{"formula": "NaTlO (sodium thallium oxide)", "sg": "Pnma, no. 62", "case": "at 8 GPa", "xc": "r2SCAN", "volume [Å3/atom]": 15.3}
{"formula": "wurtzite GaN", "sg": "P63mc", "case": "+3.6% biaxial strain in the (0001) plane", "xc": "PBEsol", "volume [Å3/atom]": 12.1, "measured": "unstrained GaN (P63mc): volume = 11.52 Å³/atom (diffraction)"}
{"formula": "kyawthuite (bismuth antimonate)", "case": "+2% (001) biaxial strain", "xc": "PET-OMat-S (machine-learned potential)", "volume [Å3/atom]": 14.0, "measured": "unstrained BiSbO4 (C2/c): volume = 12.86 Å³/atom (293 K, diffraction)"}
{"formula": "chalcopyrite ZnSnP2", "sg": "I-42d", "xc": "PBEsol", "volume [Å3/atom]": 22.3}
{"formula": "rock-salt tantalum carbide", "case": "at 5 GPa", "xc": "PBE", "volume [Å3/atom]": 11.0, "measured": "TaC (Fm-3m) at ambient pressure: volume = 11.04 Å³/atom (diffraction)"}
{"formula": "Rb₁₂IClBr₁₀", "sg": "C2/m, no. 12", "case": "at 1.5 GPa", "xc": "PBEsol", "volume [Å3/atom]": 31.7}
{"formula": "MgCd₂Zn₂S₅ (magnesium cadmium zinc sulfide)", "sg": "R3m, no. 160", "case": "at 6 GPa", "xc": "PET-OMat-S (machine-learned potential)", "volume [Å3/atom]": 21.2}
{"formula": "MnCo2NiB2", "sg": "Cm", "xc": "PBEsol", "volume [Å3/atom]": 8.5}
{"formula": "Hf₃Zr₃N₄ (hafnium zirconium nitride)", "sg": "Cm, no. 8", "case": "-2% uniaxial strain parallel to [001]", "xc": "PBEsol", "volume [Å3/atom]": 13.7}
{"formula": "Cu2ZnSnSe4", "sg": "I-42m", "case": "-1.5% biaxial strain in the (100) plane", "xc": "PET-OMat-S+D3(BJ) (machine-learned potential)", "volume [Å3/atom]": 22.6, "measured": "unstrained Cu2ZnSnSe4 (I-42m): volume = 22.93 Å³/atom (diffraction)"}
{"formula": "ZrMoCS", "sg": "P-6m2", "case": "P-6m2 order with 0% unlike pairs", "xc": "PET-MAD-S 1.6 (machine-learned potential)", "volume [Å3/atom]": 14.3}
{"formula": "MoGeSi", "sg": "I4mm, no. 107", "xc": "PBE", "volume [Å3/atom]": 14.5}
{"formula": "intermetallic Ag₆ZnTl", "sg": "P4/mmm, no. 123", "xc": "PBE", "volume [Å3/atom]": 18.5}
{"formula": "SbGa2AlN4", "sg": "P-42m", "xc": "PBEsol", "volume [Å3/atom]": 12.8}
{"formula": "Bi₃SbSe₃Te₃", "sg": "Pm, no. 6", "xc": "LDA", "volume [Å3/atom]": 29.7}
{"formula": "HfMoN₂ (hafnium molybdenum nitride)", "sg": "P-6m2, no. 187", "xc": "r2SCAN+SOC", "volume [Å3/atom]": 10.7}
{"formula": "BaSrV₂O₆ (barium strontium vanadium oxide)", "sg": "P4/mmm, no. 123", "xc": "PET-OMat-S (machine-learned potential)", "volume [Å3/atom]": 12.4}
{"formula": "Hf₃SnS₈ (hafnium tin sulfide)", "sg": "P-3m1, no. 164", "case": "+2% (0001) biaxial strain", "xc": "SevenNet-l3i5+D3(BJ) (machine-learned potential)", "volume [Å3/atom]": 22.3}
{"formula": "Cs2SnBrI5", "sg": "I4mm", "xc": "PBE+D3", "volume [Å3/atom]": 45.4}
{"formula": "Hf2NbTiO8", "sg": "P-42m", "xc": "MACE-MPA-0 (machine-learned potential)", "volume [Å3/atom]": 10.8}
{"formula": "Zr2TiO6", "sg": "P-3m1", "xc": "r2SCAN", "volume [Å3/atom]": 10.4}
{"formula": "Zn₃SSeTe", "sg": "P3m1, no. 156", "xc": "PBE", "volume [Å3/atom]": 24.2}
{"formula": "BaCaHfTiO₆", "sg": "I-4, no. 82", "case": "at 2.5 GPa", "xc": "LDA", "volume [Å3/atom]": 12.2}
{"formula": "intermetallic FeCo₂Ni₂", "sg": "I4/mmm, no. 139", "xc": "MACE-MPA-0 (machine-learned potential)", "volume [Å3/atom]": 11.1}